Within r²SCAN+U, the lutetium copper oxide Lu2CuO4 (I4/mmm) is found to have a maximum magnetic moment on an individual atom of 0.57 μ_B, a net magnetization of 0.00 T and an energy of the lowest non-ferromagnetic order relative to the ferromagnetic state of -176 meV per magnetic atom. Within DFT-r2SCAN, intermetallic Pd2MnGa (I4/mmm) is found to have a maximum magnetic moment on an individual atom of 4.05 μ_B, a net magnetization of 0.88 T, an absolute spin polarisation at the Fermi level of 20 % and an energy of the lowest non-ferromagnetic order relative to the ferromagnetic state of 25 meV per magnetic atom. Ag3ScO3 (P-1) was studied in DFT-r2SCAN (remark: the magnetic order is undecided), where its maximum magnetic moment on an individual atom equals 0.10 μ_B, its net magnetization equals 0.01 T, its absolute spin polarisation at the Fermi level equals 1 % and its energy of the lowest non-ferromagnetic order relative to the ferromagnetic state equals 2 meV per magnetic atom. the dysprosium manganese silicide DyMnSi (P4/nmm) was studied in DFT-r2SCAN (remark: 4f moments left out), where its maximum magnetic moment on an individual atom equals 3.57 μ_B, its net magnetization equals 0.00 T, its absolute spin polarisation at the Fermi level equals 0.00 % and its energy of the lowest non-ferromagnetic order relative to the ferromagnetic state equals -169 meV per magnetic atom. In experiments on DyMnSi (Pnma), the ordered moment is 9.1 μB (for Dy, give or take 0.2, at 2 K, by neutron diffraction, on a powder). the scandium titanium silicide Sc2TiSi (Pbcm) was studied in DFT-r2SCAN (remark: the magnetic order is undecided), where its maximum magnetic moment on an individual atom equals 0.72 μ_B, its net magnetization equals 0.02 T, its absolute spin polarisation at the Fermi level equals 5 % and its energy of the lowest non-ferromagnetic order relative to the ferromagnetic state equals -4 meV per magnetic atom. Within DFT-r2SCAN, intermetallic Hf3Ti2Co2Pd13 (C2/m) (remark: the magnetic order is undecided) is found to have a maximum magnetic moment on an individual atom of 1.66 μ_B, a net magnetization of 0.00 T, an absolute spin polarisation at the Fermi level of 0.00 % and an energy of the lowest non-ferromagnetic order relative to the ferromagnetic state of -2 meV per magnetic atom. Heusler Co2TiSn (Fm-3m) was studied in DFT-r2SCAN, where its maximum magnetic moment on an individual atom equals 1.25 μ_B, its net magnetization equals 0.42 T, its absolute spin polarisation at the Fermi level equals 100 % and its energy of the lowest non-ferromagnetic order relative to the ferromagnetic state equals 122.4 meV per magnetic atom. In the lab, it shows an ordered moment of 1.03 μB (for Co, Moment per Co) and a net moment of 0.492 μB/atom (at 5 K, by SQUID magnetometry, on a polycrystal). the chromium niobium oxide CrNb2O3 (P4/mmm) was studied in DFT-r2SCAN, where its maximum magnetic moment on an individual atom equals 2.06 μ_B, its net magnetization equals 0.00 T, its absolute spin polarisation at the Fermi level equals 0.00 % and its energy of the lowest non-ferromagnetic order relative to the ferromagnetic state equals -30 meV per magnetic atom. Within r²SCAN+U, Cr(BF4)F2 (R3m) (remark: the magnetic order is undecided) is found to have a maximum magnetic moment on an individual atom of 2.40 μ_B, a net magnetization of 0.11 T and an energy of the lowest non-ferromagnetic order relative to the ferromagnetic state of -5 meV per magnetic atom. the sodium copper cobalt selenide Na2CuCoSe2 (Pmma) was studied in DFT-r2SCAN, where its maximum magnetic moment on an individual atom equals 1.91 μ_B, its net magnetization equals 0.00 T, its absolute spin polarisation at the Fermi level equals 0.00 % and its energy of the lowest non-ferromagnetic order relative to the ferromagnetic state equals -12 meV per magnetic atom. TiCrB4 (R-3m) was studied in DFT-r2SCAN, where its maximum magnetic moment on an individual atom equals 0.84 μ_B, its net magnetization equals 0.00 T, its absolute spin polarisation at the Fermi level equals 0.00 % and its energy of the lowest non-ferromagnetic order relative to the ferromagnetic state equals -24.4 meV per magnetic atom. Within r²SCAN+U, Ba11Fe6O8(AsO3)2(AsO4)6 (R-3m) is found to have a maximum magnetic moment on an individual atom of 3.64 μ_B, a net magnetization of 0.00 T and an energy of the lowest non-ferromagnetic order relative to the ferromagnetic state of -235 meV per magnetic atom.